Computed values

With DFT (PBE), we obtain for an orthorhombic PtSi(010) slab (7.3 Å slab) a surface energy per unit area of 1.41 J/m2. With DFT (PBE), we obtain for V2Co2SnSi [P-4m2] a volume of 14.8 Å^3/atom. Calculations on a 2D form of TiSSe [P6_3mc] (2 layers thick) with DFT-LDA (remark: doubtful) yield an ionization energy of 6.25 eV. Calculations on Y2ScInN4 [Cm] with r2SCAN meta-GGA yield an a-axis lattice constant of 11.09 Å, a lattice constant b of 3.362 Å, a cell parameter along the c axis of 5.815 Å and a lattice parameter β (conventional cell) of 99.31 degrees. With DFT (PBE), we obtain for Sc replacing Hf (Sc(Hf)) (8-fold site) in Hf5GaSn3 [P6_3/mcm] (site fraction 1/20) a density of states N(E) averaged over approximately EF ± 0.4 eV of 0.573 states/eV per atom. With r2SCAN+rVV10, we obtain for Ru replacing Ir (Ru(Ir)) in IrCuAl4 [I422] (site fraction 1/4) a density of states N(E) averaged over approximately EF ± 0.4 eV of 0.391 states/eV per atom. Calculations on Sn replacing Al (Sn(Al)) (next to 2 As and 2 Sb) in Ga3Al3As2Sb4 [P1] (site fraction 1/6) with DFT (PBEsol) (remark: doubtful) yield a substitution energy of 0.72 eV. With r2SCAN meta-GGA, we obtain for Bi replacing Sn (Bi(Sn)) (next to 2 S and 4 Se) in a sheet of Sn2GeSSe5 (site fraction 1/6) a substitution energy of 1.14 eV. With optB86b-vdW, we obtain for a 2D form of BiI3 [P-31m] (1-layer slab) an electron affinity of 4.05 eV. With AM05, we obtain for a neutral native Sn interstitial (Sn(i)) in Sn2Si3GeN8 [Pm] (28-site supercell, all Δμ = 0 relative to the elemental phases) (remark: doubtful: it includes the strain energy of another functional's geometry) a formation energy of 2.86 eV. Calculations on a 2D form of PtPdS4 with DFT (PBEsol) yield an electron affinity of 5.14 eV. With r2SCAN meta-GGA, we obtain for InGaS3 [R3c] a longitudinal sound speed in the polycrystalline material of 4.894 km/s, a vt (polycrystal) of 2.196 km/s and a Debye temperature from elastic wave velocities of 270.8 K. Calculations on a SiO2(100) slab [I4_1/amd] (7.0 Å slab) with r2SCAN+rVV10 yield an electron affinity of 2.25 eV. In experiments on SiO2 (amorphous), the electron affinity is 0.9 eV (298 K). With DFT (PBE), we obtain for Zn substituting for Li (site 1 of 2) in Li2TaNbO6 [R3] (1 in 8) (remark: doubtful) a net magnetic moment of the simulation cell (spin only) of 0.256 μB and a maximum atom-resolved spin moment of 0.051 μB. With DFT (PBE), we obtain for HfGeSi4N8 [P1] (remark: doubtful) an orientationally averaged effective hole mass (harmonic average) of 1.512 mₑ. With DFT-LDA, we obtain for a TiNbO4(100) slab [I-4m2] (7.8 Å slab) a work function Φ of 4.21 eV. Calculations on 3R-NbS2 [R3m] with DFT-LDA yield a density of states N(E) averaged over approximately EF ± 0.2 eV of 0.858 states/eV per atom and a mean carrier speed at the Fermi energy of 2.546 10⁵ m/s. Calculations on In4Al4AsP3Sb4 [R3m] with SevenNet-l3i5+D3(BJ) (machine-learned potential) yield a Voigt–Reuss–Hill shear modulus of 23.43 GPa, a Young's modulus (Voigt–Reuss–Hill average) of 61.65 GPa, a C11 of 87.11 GPa, a C12 of 37.49 GPa, a C13 of 37.18 GPa and a C33 of 105.9 GPa. With DFT (PBE), we obtain for La2AlGaO6 [R-3] a bulk modulus K of 171 GPa. Calculations on a neutral vacant O site (Va(O)) (site 3 of 3) in Ta2O5 [Pbam] (cell size N_atoms = 28) with DFT (PBEsol) yield a mean outward displacement of first-shell atoms from the defect site of -0.230 Å and a largest host-atom relaxation distance of 0.475 Å. With revTPSS, we obtain for Mn3Fe3Sb2P [P-6] (remark: doubtful: it includes the strain energy of another functional's geometry) a mixing energy relative to MnFeP and MnFeSb in the P-62m structure of 8.893 meV atom⁻¹. With SevenNet-0 (machine-learned potential), we obtain for MoVTe4 [Pmma] (remark: doubtful: it includes the strain energy of another functional's geometry) a ΔEf of -0.33 eV per atom. Calculations on LiAgCl2 [Pmmn] with DFT (PBEsol) yield a vt (polycrystal) of 1.746 km/s and a Debye temperature from elastic wave velocities of 221.2 K. With DFT (PBEsol), we obtain for ZrN [Immm] a volume of 11.8 Å^3/atom. In the lab, ZrN (Fm-3m) shows a volume of 11.99 Å³/atom (diffraction). With r2SCAN+D3(BJ), we obtain for a neutral S-on-W antisite (S(W)) (next to 5 S and 1 Se) in a sheet of W2MoS5Se (cell size N_atoms = 27) a calculated energy gap between occupied and unoccupied states of 0.400 eV. Calculations on a neutral Se-on-Te antisite (Se(Te)) (3-fold site) in a sheet of Sc4Se3Te3 (cell size N_atoms = 20) with DFT (PBE) yield an ionization energy of 5.64 eV. With PBE+D3(BJ), we obtain for a 2D form of Sn4S7Se [Pm] (1-layer slab) (remark: doubtful) an ionization energy of 6.61 eV. Calculations on Al2PSb [Pmm2] with DFT (PBEsol) yield a calculated energy gap between occupied and unoccupied states of 0.101 eV. With DFT (PBEsol), we obtain for a TiSnO4(100) slab [I-4m2] (7.7 Å slab) an ionization energy of 7.15 eV. With r2SCAN meta-GGA, we obtain for a neutral vacant Nb site (Va(Nb)) in NbP [I4_1md] (36-atom host supercell, P-rich regime) (remark: doubtful) a formation energy of 2.48 eV. Calculations on NaCl-type CsBr with DFT (PBEsol) yield a bulk modulus K of 13 GPa. As measured, CsBr (B2 (CsCl-type), Pm-3m) has a bulk modulus of 15.7 GPa. With r2SCAN meta-GGA, we obtain for a neutral As interstitial in In6PAs3Sb2 [P3m1] (36-atom cell, from the pure elements) (remark: doubtful) a formation energy of 0.37 eV.